At the DFT-r2SCAN level, hexagonal AlTi4C2Se in P-6m2, No. 187 shows an electronic DOS in a window of about ±0.2 eV centered on the Fermi energy of 0.246 states/eV per atom.
According to r2SCAN+rVV10, monoclinic ordered PdSe0.5S1.5 in P21, No. 4 (-1.6% biaxial strain parallel to (001)) has an a-axis lattice constant of 5.556 Å, a lattice parameter b of 5.457 Å, a lattice parameter c of 7.810 Å, a density of 5.442 g/cm^3, a mean nearest-neighbour (NN) spacing of 2.213 Å and a shortest Se–neighbor distance in the first coordination shell of 2.235 Å.
According to HSE06+D3(BJ), monoclinic C6H9N3S2 in P21, No. 4 has an electron effective mass m* of 1.69 mₑ.
At the WC level, cubic AlNiFeTi in F-43m, No. 216 (remark: doubtful) shows a maximum spin magnetic moment on a single atom of 0.400 μB.
According to MS1, hexagonal PdPt2La3Mg3 in P-62m, No. 189 (+1% biaxial strain parallel to (0001)) has a volume of 23.5 Å³ per atom.
According to DFT-HSE06, hexagonal Ga2SrP2 in P63/mmc, No. 194 (keeping the SrAl2P2 lattice) has a computed band gap Eg of 0.77 eV.
At the PET-OMAD-S (machine-learned potential) level, Cd4Sn3S7 in Imm2 shows a compression modulus of 68 GPa.
According to DFT-HSE06, tetragonal Pb4SbAsBr2 in I-4m2, No. 119 (+3% biaxial strain parallel to (001)) (remark: doubtful: the gap is so narrow that the bands may be crossed or inverted) has a computed band gap Eg of 0.12 eV.
According to SCAN, Ti3Cu2Ga3 in P-62m (remark: doubtful: it includes the strain energy of another functional's geometry) has an E_f of -0.38 eV atom⁻¹.
At the WC level, BaScAlO4 in Imma (remark: doubtful: it includes the strain energy of another functional's geometry) shows an E_f of -2.95 eV atom⁻¹.
At the PET-OMat-S (machine-learned potential) level, trigonal Rh3Mn2Sb in P-3m1, No. 164 ((0001)-plane biaxial strain: +3%, cell clamped out of plane) shows an energy relative to the unstrained structure of 30.44 meV atom⁻¹ and an average in-plane stress (tensile positive) of 9.947 GPa.
At the PET-MAD-S 1.6 (machine-learned potential) level, monoclinic ZnPbSe2 in C2/m, No. 12 shows an E_f of -0.54 eV atom⁻¹.
According to DFT-HSE06, ZrWS3Se in Pm (remark: doubtful: it includes the strain energy of another functional's geometry) has an E_f of -0.95 eV atom⁻¹.
According to SevenNet-0 (machine-learned potential), trigonal Zn2Au2LaCd in P-3m1, No. 164 (+2.25% strain applied along the [11-20] axis) has a volume of 21.2 Å³ per atom.
At the PET-OMat-S (machine-learned potential) level, monoclinic ordered In0.4Ga0.6Sb in Cm, No. 8 shows an E_f of -0.12 eV atom⁻¹.
According to DFT-r2SCAN, tetragonal CdSr5 in P4/mmm, No. 123 has an electronic DOS in a window of about ±0.2 eV centered on the Fermi energy of 1.179 states/eV per atom.
According to SevenNet-0 (machine-learned potential), tetragonal Bi2MgO6 in P-421m, No. 113 has a single-crystal elastic constant C44 of 36.00 GPa and a ν_VRH of 0.325.
At the SevenNet-l3i5 (machine-learned potential) level, orthorhombic RhTa in Pmma, No. 51 shows a θD from elastic constants of 214.1 K.
At the MACE-MPA-0 (machine-learned potential) level, trigonal Al3GaN2P2 in P3m1, No. 156 shows a volume of 15.6 Å³ per atom.
According to r2SCAN+rVV10, SnSi6C3 in R3m has an E_f of 0.19 eV atom⁻¹.
At the DFT (LDA) level, hexagonal Ga2CdSiO6 in P-6m2, No. 187 shows an electronic DOS in a window of about ±0.2 eV centered on the Fermi energy of 0.066 states/eV per atom.
At the DFT-HSE06 level, tetragonal Al2Cu2NiPtTi2 in P-4m2, No. 115 shows a volume of 13.6 Å³ per atom.
At the MVS level, NaClF6 in R-3 shows an energy at which optical absorption first reaches 10 per micrometre of 3.575 eV, a power reflection coefficient at 589 nm of 9.721 %, a n at 589 nm of 1.906, an extinction coefficient at 589 nm of 0.000, a n at 193 nm of 1.486 and an extinction coefficient at 193 nm of 0.338.
As measured, unstrained Bi2O2Se (I4/mmm) has a hole mass of 2.41 m_e (single crystal, longitudinal, ARPES). According to LDA (VWN), tetragonal bismuth oxyselenide in I4/mmm, No. 139 (shear strain of +1.5% between the [001] and [100] directions) (remark: doubtful) has a harmonic average of the effective mass of holes over crystal directions of 0.466 mₑ.